First-principles data

At the GAM level, Cu$_4$Sr$_4$Si$_3$Ge$_5$ (Cm, no. 8) (remark: doubtful: it includes the strain energy of another functional's geometry) shows an E$_{mix}$ (ref. SrCuSi$_2$ and SrCuGe$_2$, both Cmcm) of 9.146 meV per atom. According to PBEsol+DMFT, Ru4Co5 (I4/mmm) has a largest long-lived d-shell local moment in the paramagnetic state of 0.377 Bohr magnetons, a maximum equal-time d-shell moment of 1.564 Bohr magnetons and a ratio of the quasiparticle effective mass to the band mass of 1.579. At the AM05 level, Na6AsPS8 (Pm) shows an E$_{mix}$ (ref. Na$_3$AsS$_4$ and Na$_3$PS$_4$, both Pmn21) of 0.318 meV per atom. According to PBEsol, Ta2WCo9 (P-3m1) (remark: without LO-TO splitting) has a highest-frequency Γ mode without LO–TO splitting of 297 cm-1. According to WC, a neutral vacancy on the Sr sublattice (VSr) (site 2 of 2) in Al$_2$HfSr$_3$O$_9$ (P$\bar{3}$m1, no. 164) (45-atom cell, chemical potentials of the pure elements) (remark: doubtful: it includes the strain energy of another functional's geometry) has an E$_f$ of 9.63 eV. At the rVV10 level, MoZrTi$_2$Te$_8$ (P2/m, no. 10) (remark: not the ground state) shows a volume per atom of 28.4 Å³/atom. According to SevenNet-0 (machine-learned potential), PbLi$_2$GeS$_3$Se (Cm, no. 8) has an incompressibility of 21 GPa. According to WC, L12 CrPt3 (Pm-3m) has a N(E) within ~0.4 eV of E$_F$ of 1.086 states/eV per atom, a degree of spin polarisation around E$_F$ of 59.01 % and a maximum local spin moment of 2.510 Bohr magnetons. When it is measured, the ordered moment is 2.88 μB (for Cr, polarized neutron diffraction). At the r2SCAN level, Mg$_2$BaPNO$_8$ (P3, no. 143) shows an enthalpy of formation of -2.20 eV per atom. According to PBEsol+DMFT, a La-on-Y substitution (La$_{\mathrm{Y}}$) in VYOSe$_2$ (C2/m, no. 12) (1 out of 6) has a largest long-lived d-shell local moment in the paramagnetic state of 2.187 Bohr magnetons and a maximum equal-time d-shell moment of 2.550 Bohr magnetons. According to HSE06, the (110) surface of HfZrO4 (I41/amd) (3.6 Å film) has an ionization potential of 6.82 eV. At the vdW-DF level, the (100) facet of CdPb$_4$Te$_5$ (C2/m, no. 12) (film thickness 3.9 Å) shows an EA of 4.18 eV. According to HSE06, the (100) facet of HgCd$_4$S$_4$Te (Imm2, no. 44) (film thickness 8.5 Å) has a calculated smallest direct gap of 1.635 eV. At the PET-MAD-S 1.6 (machine-learned potential) level, a neutral Ge interstitial in SnGeSe4 (Pc) (36-atom cell, from the pure elements) shows an E$_f$ of 1.51 eV. At the SevenNet-0 (machine-learned potential) level, YGaO3 (R-3c) shows a volume per atom of 11.4 Å³/atom. According to MACE-MPA-0 (machine-learned potential), a Hf-on-Ti substitution (HfTi) in TiSi$_2$C$_3$ (P3m1, no. 156) (1 out of 9) has a substitution energy of 0.46 eV.